Crystal  Space group  Case  expt.  Theory  Remark  Result
monoclinic Ti5CN4  C2/m, #12  -  -  LAK  doubtful: it includes the strain energy of another functional's geometry  formation energy from the elements -1.67 eV atom⁻¹
Ta7Ni6C8  P6/m  -  -  PBE  -  formation energy from the elements 0.06 eV atom⁻¹
trigonal Al3P2As  P3m1, #156  +1% [0001] uniaxial strain, lateral dimensions fixed  -  PBE  -  static εr 10.9
BiCuSeO  P4/nmm  -1% biaxial strain in the (110) plane  unstrained BiCuSeO (P4/nmm): hole mass = 0.6 m_e (powder)  LDA  doubtful: the gap is so narrow that the bands may be inverted  reciprocal of the direction-averaged inverse hole effective mass 0.399 m_e